| formula | symmetry | measured | method | result |
|---|---|---|---|---|
| CuZn2AlTe4 | I-42m | - | HSEsol | theoretical band gap 2.21 eV |
| triclinic TiSn4O10 | P-1, No. 2 | - | DD-r2SCANH with spin-orbit coupling | theoretical band gap 4.61 eV |
| tetragonal ordered ZnSe0.5S0.5 | P-4m2, No. 115 | - | derived from HSE06, and from the study of doping limits (r2SCAN, against HSE06's band edges) | span between the two doping limits 3.25 eV |
| rhombohedral BaNi3V2O8(OH)2 | R-3m, No. 166 | BaNi3V2O8(OH)2 (C2/m): volume 11.60 Å³/atom (293 K, diffraction) | r2SCAN+U | volume 11.6 Å³/atom |